First-principles data

r2SCAN predicts that trigonal Pt2Al3 in P-3m1, no. 164 has a density of 9.82 g/cm³, an energy above competing phases of -59 meV/atom, a cohesive energy of 5.51 eV/atom and a states at Fermi level of 0.17 per eV per atom. As measured, Pt2Al3 (phase not stated) has a density of 9.862 g/cm³ (phase stable below 1794 K, X-ray).

r2SCAN gives the V_N⁰ defect in tetragonal BaTiN2 in P4/nmm, no. 129 a change of the net moment by a vacancy of 0.00 μB.

r2SCAN gives triclinic Y11RhF36 in P1, no. 1 a density of 5.30 g/cm³, an energy above competing phases of 73 meV/atom and a cohesive energy of 5.91 eV/atom.

r2SCAN predicts that the (1 0 1) surface of perovskite sodium antimonate in Pnma, no. 62 (remark: may be polar) has a surface energy of 1.6 J/m2.

r2SCAN predicts that γ-lithium nitridoborate has a volume of 9 Å³/atom. Experiment gives Li3BN2 (P42/mnm) a volume of 9.45 Å³/atom (diffraction).

r2SCAN+U predicts that orthorhombic KCr(PO4)F in Pna2_1, no. 33 has a volume of 13 Å³/atom. In the lab, KCr(PO4)F (Pna21) shows a volume of 13.37 Å³/atom (diffraction).

RPBE gives the (111) surface of Co3Ir in Pm-3m (remark: on (111), next to Co and Ir) an energy of H2O's fragments side by side in RPBE of 0.14 eV.

r2SCAN gives tetragonal SrAg9Ga2 in I4_1/amd, no. 141 an energy of formation of -0.1 eV/atom.

r2SCAN gives interstitial S in Hf3GeN in Cmcm (remark: with one N atom pushed out of its site, with the framework broken) a binding energy of one added S atom of -0.36 eV.

r2SCAN+rVV10 predicts that cubic La3SnO in Pm-3m, no. 221 has a net moment of 0.0 μB/atom.

optB86b-vdW predicts that Sr2CdAs2 in Cmc21 has a density of 5.11 g/cm³ and an energy above competing phases of -67 meV/atom.

DD-RSH-CAM with spin-orbit coupling predicts that double perovskite Pb2MgTeO6 in Fm-3m, no. 225 has a computed band gap of 4.5 eV.

r2SCAN predicts that orthorhombic TaRhP in Pnma, no. 62 has a bulk modulus of 259 GPa.

r2SCAN gives the (10-1) surface of ZnAl2Se2S2 in C2 a surface energy of 0.6 J/m2.

r2SCAN gives hexagonal SrPd2In in P6_3/mmc, no. 194 an energy of formation of -0.7 eV/atom.

r2SCAN gives the (1 1 2) surface of orthorhombic cesium dicyanamide in Pbcm, no. 57 a surface energy of 0.1 J/m2.

RPBE gives the (2 1 0) surface of tetragonal ThNi2Zn9 in I4_1/amd, no. 141 (remark: on (210), with the saddle 0.31 eV below the gas) a barrier to splitting gaseous H2O in RPBE of 0.00 eV.

RPBE predicts that the (1 0 1) surface of monoclinic Nb4BeC2 in C2/m, no. 12 has an adsorption energy of N by RPBE of -3.33 eV.

r2SCAN predicts that triclinic Na3CaTbMo4O16 in P-1, no. 2 has an energy of formation of -2.5 eV/atom.

r2SCAN predicts that tetragonal LiAlSiO4 in I-4, no. 82 (spin-unpolarized) has a volume of 11 Å³/atom. Experimentally, LiAlSiO4 (Pna21) has a volume of 11.54 Å³/atom (diffraction).

r2SCAN gives monoclinic MgTiN2 in Cm, no. 8 a density of 4.25 g/cm³ and a cohesive energy of 5.56 eV/atom.

r2SCAN gives orthorhombic HfZr2N3 in Immm, no. 71 a bulk modulus of 269 GPa.

r2SCAN predicts that the (1 0 -2) surface of triclinic IrP3O9 in P-1, no. 2 has a surface energy of 1.0 J/m2.

RPBE predicts that the (0001) surface of Zr3ON in R-3 has an adsorption energy of O by RPBE of -2.70 eV.